Computed values

## hafnium niobium germanide HfNbGe₂ (P4/mmm, No. 123)
r2SCAN meta-GGA results
near-Fermi-level density of states (DOS, window half-width ≈ 0.2 eV): 0.558 states/eV per atom
⟨v_F⟩: 4.488 10⁵ m/s
polycrystalline shear modulus in the Voigt-Reuss-Hill approximation: 61.30 GPa
E_VRH: 159.7 GPa
c11: 211.7 GPa
c12: 146.0 GPa

## α-tin (Fd-3m, No. 227), ε_biax = +3% in the (001) plane, all other strains zero
MACE-MPA-0 (machine-learned potential) results
remark: without LO-TO splitting
highest phonon wavenumber at q = 0 (without LO–TO splitting): 157 1/cm
measured: Sn (alpha (diamond cubic), Fd-3m): highest zone-centre phonon = 196.7 cm⁻¹ (film, 300 K, Raman mapping)